Calculated properties

formula  symmetry  case  method  result  measured
1T-HfS₂  -  ε_biax = -1.2% in the (0001) plane  HSE06@PBE  calculated VBM–CBM gap 1.64 eV  unstrained HfS2 (1T octahedral layered, P-3m1): band gap = 1.96 eV
Fe2Ni  C2/m  +1% biaxial strain in the (001) plane  PBE  magnetic moment per atom 1.92 μ_B/atom  -
CuCdO₂  No. 156  -  PBEsol  atomic volume 13.4 Å3/atom  -
AlInN₂  No. 156  [0001] axis strained uniaxially by +3%  PBEsol  elastic strain energy 9.218 meV/atom; tension-positive uniaxial stress 7.996 GPa  -